As measured, unstrained HFeO2 (Pnma) has a volume of 8.55 Å³/atom (298 K, diffraction). When goethite (HFeO2) (space group Pnma) (+1% uniaxial strain along [100]) is calculated with DFT (PBE), the volume is 8.9 Å³ per atom.
We ran PET-OMat-S (machine-learned potential) on PtTiSi4 (space group R-3m) and found that its volume is 16.2 Å³ per atom.
When NbScLaNaO6 (space group C2/m) (ε_[100] = +3%, uniaxial) is calculated with PET-OMAD-S+D3(BJ) (machine-learned potential), the volume is 12.7 Å³ per atom.
We ran PET-MAD-S 1.6 (machine-learned potential) on In4NPAs2 (space group P-42m) and found that its volume is 24.0 Å³ per atom.
We ran DFT (PBEsol) on Nb4Ta2C3 (space group C2/m) (39% unlike-species pairs, C2/m ordering) and found that its volume is 13.7 Å³ per atom.
When AlCo2Si2 (space group P-3m1) is calculated with DFT (PBE), the volume is 12.4 Å³ per atom.
We ran SevenNet-l3i5+D3(BJ) (machine-learned potential) on TiSnBa2O6 (space group Pmm2) and found that its volume is 13.7 Å³ per atom.
Experiment gives IrTe2 (C2) a volume of 23.77 Å³/atom (100 K, diffraction). When IrTe2 (iridium ditelluride) (space group Pa-3) is calculated with PBE+D3(BJ), the volume is 22.5 Å³ per atom.
Experiment gives Sr2ZnMoO6 (I4/m) a volume of 12.46 Å³/atom (diffraction). When Sr2ZnMoO6 (space group Fm-3m) is calculated with MACE-MPA-0 (machine-learned potential), the volume is 13.0 Å³ per atom.
In experiments on ScP (Fm-3m), the volume is 18.74 Å³/atom (diffraction). When rock-salt ScP (space group Fm-3m) is calculated with DFT (PBEsol), the volume is 18.1 Å³ per atom.
We ran DFT (PBEsol) on Y2GeSiO7 (space group Cm) (+2% (001) biaxial strain) and found that its volume is 13.7 Å³ per atom.
When TiSiC2 (space group R3m) (+2% (0001) biaxial strain) is calculated with optB88-vdW, the volume is 12.4 Å³ per atom.
In experiments on unstrained GaSe (P63/mmc), the volume is 24.24 Å³/atom (diffraction). When gamma-gallium(II) selenide (+2% (0001) biaxial strain) is calculated with PBE+D3(BJ), the volume is 25.2 Å³ per atom.
When AlB3N4 (space group Pmm2) (1 GPa) is calculated with GFN1-xTB (tight binding), the volume is 10.7 Å³ per atom.
When ZrGeHf2O8 (space group P3) (8 GPa) is calculated with MACE-MPA-0 (machine-learned potential), the volume is 19.4 Å³ per atom.
We ran r2SCAN meta-GGA on Ge2Si (space group P3m1) (+1% uniaxial strain along [11-20]) and found that its volume is 21.9 Å³ per atom.